BeSe in #136 by HSE06@PBE -> calculated energy band gap 3.8 eV [measured: BeSe (F-43m): band gap = 4.0 eV]
MoWN2 in P4/mmm, on the lattice of ZrWN2 by PBEsol -> calculated energy band gap 0.0 eV
BaSnS3 in #194 by HSE06@PBE -> calculated energy band gap 1.3 eV
ScAlIn2O6 in R3, +2.4% biaxial strain in the (10-10) plane, other dimensions held by r2SCAN -> calculated energy band gap 3.0 eV
WMo3S4Se4 in #156 by vdW-DF -> calculated energy band gap 0.6 eV
InAlAsP in #25, +2% uniaxial strain along [100], other dimensions held by GW (G0W0 from PBE) -> calculated energy band gap 1.4 eV
Y2C3 in I-43d, +1.5% biaxial strain in the (001) plane by LAK -> calculated energy band gap 0.0 eV [measured: unstrained Y2C3 (I-43d): band gap = 0 eV (a metal, no gap)]
Mg3CTe in #221, -1.2% biaxial strain in the (001) plane by GW (G0W0 from PBE) -> calculated energy band gap 1.1 eV